Simulation summary

formula, space group, case, functional, result, lab value
BeWO4, "I41/a, No. 88", nonmagnetic calculation, r2SCAN meta-GGA, theoretical electronic band gap 2.38 eV, -
Sr2CaIr3, "P63/mmc, No. 194", -, r2SCAN meta-GGA, V/N 21.6 Å³/atom, -
LiMgPtP, F-43m, -, DFT (PBE), magnetic moment 0.00 Bohr magnetons per atom, -
BaYb2F6, "P-62m, No. 189", -, PBE0, theoretical electronic band gap 3.40 eV, -
MnO2, "P2/m, No. 10", -, r2SCAN+U, V/N 10.4 Å³/atom, MnO2 (P42/mnm): volume 9.24 Å³/atom (diffraction)
RhSbSe, "P213, No. 198", -, HSE06 hybrid DFT, theoretical electronic band gap 1.19 eV, -
K2LiVO4, C2, -, DFT (PBE), magnetic moment 0.00 Bohr magnetons per atom, -
Ca2AuN, "Cmcm, No. 63", -, DFT (PBE), V/N 20.1 Å³/atom, volume 19.89 Å³/atom (diffraction)
zinc-blende ZnSe, -, -, HSE06 hybrid DFT, theoretical minimum vertical gap between the valence and conduction bands 2.33 eV; ρ_calc 5.17 g/cm3; energy relative to competing phases -540 meV/atom, "band gap 2.67 eV (300 K, direct), density 5.3 g/cm³ (zincblende, 300 K)"
CoICl, "Cc, No. 9", -, r2SCAN meta-GGA, formation enthalpy -0.64 eV atom⁻¹, -
quadruple perovskite NaMn7O12, "Im-3, No. 204", -, r2SCAN meta-GGA, largest local moment 3.33 μB; net magnetization 1.56 T; absolute spin polarisation at the Fermi level 100 %, -
TlReOCl5, "Ama2, No. 40", -, r2SCAN+rVV10, theoretical electronic band gap 1.07 eV, -